DFT results

Calculations on rhombohedral HfSrF6 in #148 with r2SCAN yield an average volume per atom of 21.6 Å^3/atom. Measurements on HfSrF6 (P21/c) find a volume of 15.94 Å³/atom (293 K, diffraction).
With vdW-DF2, we obtain for hexagonal Cd3Ni2Zr in #191 an average volume per atom of 20.0 Å^3/atom.
With CHGNet 0.3.0+D3(BJ) (machine-learned potential), we obtain for monoclinic C5H10N2O6 in #4 (P = 4 GPa) (remark: doubtful: it relaxed to a cell whose proportions differ from the given one's by over 8%) an average volume per atom of 7.3 Å^3/atom. In the lab, C5H10N2O6 (P21) at ambient pressure shows a volume of 9.01 Å³/atom (80 K, diffraction).
With r2SCAN+rVV10, we obtain for hexagonal AlV3N2 in #194 an average volume per atom of 10.6 Å^3/atom.
Calculations on tetragonal YLa2O2 in #139 (+2.4% strain applied along the [100] axis) with PBEsol yield an average volume per atom of 28.2 Å^3/atom.
With PBEsol, we obtain for C40 CrSi2 in #180 ((0001) in-plane biaxial strain of +1.5%) an average volume per atom of 11.8 Å^3/atom. Experimentally, unstrained CrSi2 (P6422) has a volume of 12.02 Å³/atom (diffraction).
Calculations on tetragonal CuO in #131 with SG4 yield an average volume per atom of 10.7 Å^3/atom. As measured, CuO (C2/c) has a volume of 9.85 Å³/atom (diffraction).
Calculations on tetragonal BiAg3O4 in #121 with r2SCAN yield an average volume per atom of 17.3 Å^3/atom.